{"formula": "TaZr2W3C3", "sg": "No. 156", "xc": "r²SCAN", "formation energy [eV per atom]": -0.39}
{"formula": "ordered Zr0.5Ti0.5ZnCuIn", "sg": "No. 115", "xc": "PBEsol+DMFT", "largest lasting moment of a d shell in the paramagnet [μB]": 0.439, "largest instantaneous moment of a d shell [μB]": 1.754, "mass enhancement of the quasiparticles": 1.243}
{"formula": "SrMgC2O6", "sg": "No. 148", "case": "+1% biaxial strain in the (0001) plane", "xc": "r2SCAN+D3(BJ)", "static dielectric constant": 9.0}
{"formula": "Cs2Na2CdP2", "sg": "No. 166", "xc": "GGA-PBEsol", "elastic Debye temperature [K]": 124.8}
{"formula": "In2GaPAs2", "sg": "No. 44", "xc": "r²SCAN", "lowest optical phonon at the zone centre (negative if imaginary) [cm⁻¹]": 56.19, "mean lattice thermal conductivity at 300 K [W/(m K)]": 20.04, "mean lattice thermal conductivity at 300 K with a single isotope of each element [W/(m K)]": 20.13}
{"formula": "L11 PtCu", "sg": "No. 166", "case": "at 9 GPa", "xc": "GGA-PBEsol", "volume [Å³ per atom]": 12.9}
{"formula": "magnesia (MgO)", "sg": "No. 160", "case": "on the lattice of ZnO", "xc": "GGA-PBEsol", "remark": "without LO-TO splitting", "highest zone-center phonon [cm⁻¹]": 647, "expt.": "unstrained MgO (rocksalt, Fm-3m): highest zone-centre phonon 396 cm⁻¹ (single crystal, 300 K, infrared spectroscopic ellipsometry)"}
{"formula": "wurtzite cadmium sulphide", "case": "-2.25% uniaxial strain along [1-100], other dimensions held", "xc": "optB86b-vdW", "remark": "without LO-TO splitting", "highest zone-center phonon [cm⁻¹]": 300, "expt.": "CdS (F-43m): highest zone-centre phonon 246 cm⁻¹ (film, 4.1 nm, 100 K, in situ resonant Raman)"}
{"formula": "CdGe3C2", "sg": "No. 156", "case": "at 5 GPa", "xc": "PET-MAD-S 1.6 (machine-learned potential)", "remark": "without LO-TO splitting", "highest zone-center phonon [cm⁻¹]": 749}
{"formula": "Gd3ScO", "sg": "No. 221", "case": "+2.4% biaxial strain in the (001) plane", "xc": "r²SCAN", "remark": "not the ground state", "density of states within about 0.2 eV of the Fermi level [states/eV per atom]": 0.765, "spin polarisation near the Fermi level [%]": 19.86, "largest spin moment on one atom [μB]": 7.294, "energy relative to the unstrained cell [meV/atom]": 7.857, "mean in-plane stress, positive in tension [GPa]": 2.153}
{"formula": "Ti2NiAl8", "sg": "No. 123", "xc": "EAM (force field)", "remark": "without LO-TO splitting", "highest zone-center phonon [cm⁻¹]": 293}
{"formula": "ScCo2Pb", "sg": "No. 225", "xc": "HSE06", "density of states within about 0.2 eV of the Fermi level [states/eV per atom]": 0.469, "spin polarisation near the Fermi level [%]": -58.40, "largest spin moment on one atom [μB]": 1.857}
{"formula": "ZrV2S4Se2", "sg": "P-3m1", "case": "-2.25% biaxial strain in the (0001) plane", "xc": "r2SCAN+rVV10", "magnetic moment [μB per atom]": 0.23}
{"formula": "MgTi2C", "sg": "R3m", "xc": "RPA@r2SCAN", "formation energy [eV per atom]": -0.47}
{"formula": "ZrAuCd4", "sg": "P6/mmm", "case": "on the lattice of ZrAuZn4", "xc": "PET-OMAD-S (machine-learned potential)", "lowest optical phonon at the zone centre (negative if imaginary) [cm⁻¹]": -76.74}
{"formula": "ReSeS", "sg": "P2/m", "xc": "r2SCAN+rVV10", "formation energy [eV per atom]": -0.49}